Compound & Space group & System & Theory & Remark & Result & observed \\
\hline
rhombohedral Li2BiNbO6 & R-3 & - & PW91 & - & atomic volume 11.6 Å3/atom & - \\
PtSi & Fm-3m & - & PBEsol & doubtful: it includes the strain energy of another functional's geometry & formation energy -0.33 eV per atom & PtSi (Pnma): formation enthalpy -120 kJ/mol, or -0.62 eV/atom (298.15 K) \\
LuO2 & P4/nmm & - & r2SCAN+D4 & - & calculated energy band gap 0.00 eV & - \\
Sr2TiSnO6 & Pmm2 & on the lattice of Ba2TiSnO6 & BLYP & - & calculated energy band gap 1.48 eV & - \\
rhombohedral ordered Sn0.4Ge0.6Se0.6Te0.4 & R3m & -1.2% uniaxial deformation along [010] & PBE & - & atomic volume 27.6 Å3/atom & - \\
Sn4S3Se5 & Cm & Cm order with 54% unlike pairs & PBE+D3(BJ) & - & energy measured from that of the Cm ordering with an unlike-pair fraction of 46% 0.030 meV/atom & - \\
Cs2LiCoF6 & R-3m & - & HSE06 & - & largest atomic spin magnetic moment 3.234 Bohr magnetons & - \\
rhombohedral Mg6S4TeSe & R3 & - & PBE+D3 & - & calculated minimum direct band gap 2.707 eV & - \\
8H-zinc sulfide & P63mc & -4.5% equibiaxial strain in (0001), other strain components zero & HSE06@PBE & - & calculated energy band gap 3.70 eV & unstrained ZnS (8H, P63mc): band gap 3.83 eV \\
Mg2Zn2S3Se & P3m1 & - & GLLB-SC & - & direction-averaged hole mass mh (harmonic mean) 0.486 m_0 & - \\
orthorhombic ordered Ta0.5Nb0.5P & Imm2 & - & PBE & - & atomic volume 16.0 Å3/atom & - \\
orthorhombic ordered Sr1.5Ca1.5AuHg & Amm2 & (001) biaxial strain, ε = -1% & PET-OMAD-S (machine-learned potential) & - & energy relative to the unstrained structure 0.879 meV/atom; average of the two in-plane principal stresses (tension taken as positive) -0.433 GPa & - \\
trigonal BaCd2P2 & P-3m1 & (11-20) biaxial strain, ε = +1% & PBE & without LO-TO splitting & top zone-centre optical mode 239 cm⁻¹ & unstrained BaCd2P2 (P-3m1): highest zone-centre phonon 262 cm⁻¹ (powder, Raman) \\
Ba2FeTaO6 & P4/mmm & - & PBEsol & not the ground state & total magnetic moment per atom 0.42 μB/atom & - \\
trigonal Hf2TiN3 & P-3m1 & - & PBE & - & formation energy -1.73 eV per atom & - \\
Li12Au4SO11 & Amm2 & +1.5% uniaxial strain along [010] & PBEsol & - & maximum first-shell bond length around gold 2.239 angstrom; average transverse strain -0.436 % & - \\